Simulation summary

C8H6Br2Cl2CuN4 (P21/c) was studied in r2SCAN+rVV10, where its bulk modulus equals 16 GPa.

NbGe (P213) was studied in DFT-r2SCAN, where its bulk modulus equals 170 GPa.

Within DFT-r2SCAN, Zr2CN (C2/c) is found to have a bulk modulus of 247 GPa.

Na2Y3(TeO3)4Cl3 (C2/c) was studied in DFT-r2SCAN, where its bulk modulus equals 51 GPa.

Within DFT-r2SCAN, YCoRh2Ga4 (R-3m) is found to have a bulk modulus of 122 GPa.

Within r2SCAN+U, Bi6VO8(PO4)2 (C2) is found to have a bulk modulus of 62 GPa.

Within DFT-r2SCAN, ScAl3 (P63/mmc) is found to have a bulk modulus of 89 GPa. When ScAl3 (L12 ordered cubic, Pm-3m) is measured, the bulk modulus is 91.5 GPa (298 K).

Within DFT-r2SCAN, eta carbide (Fe2C) is found to have a bulk modulus of 238 GPa.

Pd5Si (Cm) was studied in DFT-r2SCAN, where its bulk modulus equals 160 GPa.

Within DFT-r2SCAN, YRhInGa4 (P4/mmm) is found to have a bulk modulus of 94 GPa.

Within DFT-r2SCAN, Mg3CuAl3Si2 (P-62m) is found to have a bulk modulus of 83 GPa.

Ba2Pd4AgGa3 (P-4m2) was studied in DFT-r2SCAN, where its bulk modulus equals 77 GPa.

rhabdophane-type SmPO4 (P6422) was studied in DFT-r2SCAN, where its bulk modulus equals 111 GPa. Experiment gives SmPO4 (P21/c) a bulk modulus of 127 GPa (polycrystal).

Pd2AgAs (Cmcm) was studied in DFT-r2SCAN, where its bulk modulus equals 124 GPa.

Within r2SCAN+U, Mg4FeO5 (P-1) is found to have a bulk modulus of 168 GPa. As measured, Mg0.8Fe0.2O (alloy, cubic B1 (rocksalt), high-spin, Fm-3m) has a bulk modulus of 158 GPa (300 K, synchrotron powder XRD in diamond-anvil cell).

Mg3Cu3Ga8 (Immm) was studied in DFT-r2SCAN, where its bulk modulus equals 78 GPa.

LaPdCuSi2 (I-4m2) was studied in DFT-r2SCAN, where its bulk modulus equals 121 GPa.

Within DFT-r2SCAN, La2Mg6Ag (C2/m) is found to have a bulk modulus of 41 GPa.

Within DFT-r2SCAN, η-Ti4Ni2O is found to have a bulk modulus of 171 GPa.

Within DFT-r2SCAN, Ir3PdSn4 (P2/m) is found to have a bulk modulus of 155 GPa.

Within DFT-r2SCAN, SrZrO2S (P4mm) is found to have a bulk modulus of 95 GPa.

AgBiZnF6 (P-31c) was studied in DFT-r2SCAN, where its bulk modulus equals 47 GPa.

Mg6Zn5In (P2/m) was studied in DFT-r2SCAN, where its bulk modulus equals 54 GPa.

Within DFT-r2SCAN, Ti3RhP2 (P-4m2) is found to have a bulk modulus of 184 GPa.

Within DFT-r2SCAN, ScSnO2F (P4mm) is found to have a bulk modulus of 55 GPa.

Ca3Ag2 (P4/mbm) was studied in DFT-r2SCAN, where its bulk modulus equals 34 GPa.

Within DFT-r2SCAN, CaCu2F6 (I4/mmm) is found to have a bulk modulus of 91 GPa.

Sr2HfZrO6 (Fm-3m) was studied in DFT-r2SCAN, where its bulk modulus equals 171 GPa.

Ca2Ni3PdP4 (P-4m2) was studied in DFT-r2SCAN, where its bulk modulus equals 125 GPa.

MgCoNiIn (F-43m) was studied in DFT-r2SCAN, where its bulk modulus equals 108 GPa.

Within DFT-r2SCAN, CaBePF (P4/nmm) is found to have a bulk modulus of 80 GPa.

PdGaAl4 (I41/amd) was studied in DFT-r2SCAN, where its bulk modulus equals 100 GPa.